Simulation summary

HSE03 gives a sheet of AsSbSeTe2 an ionization energy of 4.94 eV.
LDA gives w-boron nitride (uniaxial strain ∥ [1-100]: +1%) an energy relative to the unstrained cell of 1.635 meV/atom and a uniaxial stress, positive in tension of 9.435 GPa.
r2SCAN gives PtNiSi [F-43m] (at 5 gigapascals) a density of states within about 0.2 eV of the Fermi level of 0.563 states/eV per atom and a mean Fermi velocity of 7.194 10⁵ m/s.
PBEsol gives Ga3N2As [P3m1] a density of 5.898 g/cm³, a mean distance to the nearest neighbour of 2.030 Å, a lattice constant a of 3.420 Å, a lattice constant c of 17.35 Å and a mean distance from the As site to its 4 nearest neighbours of 2.355 Å.
rSCAN predicts that a freestanding sheet of SnGeSeTe (uniaxial strain of +1.6% parallel to the shortest primitive vector) (remark: doubtful) has an electron affinity of 3.26 eV.
HSEsol gives a freestanding sheet of WMoO6 a calculated band gap of 2.48 eV.
SevenNet-0 (machine-learned potential) gives TiTaMoCo9 [P4mm] a formation energy of -0.18 eV per atom.
LDA predicts that NaAg2PS4 [P-421m] has a density of 3.881 g/cm³, a mean distance to the nearest neighbour of 2.235 Å, a lattice constant a of 5.461 Å and a lattice constant c of 11.42 Å.
PBEsol predicts that Ba2ZnTeO6 [Fm-3m] (biaxial ε_∥ = +2%, (001) plane) has a volume of 13.7 Å³ per atom.
r2SCAN gives SrAl2TiO6 [R32] an electron effective mass of 1.51 electron masses.
PBEsol predicts that Hf3Nb2N5 [R-3m] (at 6 GPa) has a density of states within about 0.2 eV of the Fermi level of 0.339 states/eV per atom.
PBEsol gives FeCoB2 [Pmc21] (biaxial ε_∥ = -2.4%, (001) plane) a lattice constant a of 2.933 Å, a lattice constant b of 3.815 Å, a lattice constant c of 5.344 Å, a density of 7.573 g/cm³, a mean distance to the nearest neighbour of 1.917 Å and a shortest distance from Fe to its first shell of neighbours of 2.038 Å.
PBEsol predicts that Sc3GaAl4O12 [R3] has a volume of 9.6 Å³ per atom.
HSE06@PBE predicts that Ba3ZrSn2O9 [P4/mmm] (uniaxial strain ∥ [001]: +0.5%) has a calculated band gap of 3.06 eV.
r2SCAN gives Cu2AlGaO4 [P-3m1] (remark: without LO-TO splitting) a highest zone-center phonon of 795 cm⁻¹.
PBEsol predicts that InAlAsSb [Pmm2] (on the lattice of GaAlAsSb) has a shear modulus (Hill average) of 25.25 GPa and a Young's modulus (Hill average) of 68.82 GPa.
In the lab, CaMg2Bi2 (P-3m1) shows a volume of 29.57 Å³/atom (173 K, diffraction). PBEsol gives CaMg2Bi2 [P-3m1] a volume of 29.5 Å³ per atom.
PBE gives a sheet of GeSe (remark: without LO-TO splitting) a highest zone-center phonon of 274 cm⁻¹.
r2SCAN predicts that InCoF4 [P21/c] has a calculated gap between filled and empty bands at the mesh's k-points, which can be wider than the band gap (0 if under 0.1 eV) of 0.22 eV.
PBE gives Bi4O4SeTe [C2/m] a formation energy of -0.93 eV per atom.
vdW-DF-cx predicts that C2GeSi [C2/m] has a formation energy of 0.49 eV per atom.
PBE0 gives TlInTe5 [C2] (remark: doubtful: it includes the strain energy of another functional's geometry) an energy relative to the I-4 order with 100% unlike pairs of 0.351 meV/atom.
PBE+D3(BJ) gives Al4B4N4As3P [P-6m2] (biaxial ε_∥ = +1.5%, (0001) plane) (remark: without LO-TO splitting) a highest zone-center phonon of 946 cm⁻¹.
Measurements on unstrained PbS (Fm-3m) find a volume of 25.91 Å³/atom (150 K, diffraction). PBE gives galena (lead monosulfide) [Fm-3m] (biaxial ε_∥ = +1.5%, (001) plane) a volume of 27.7 Å³ per atom.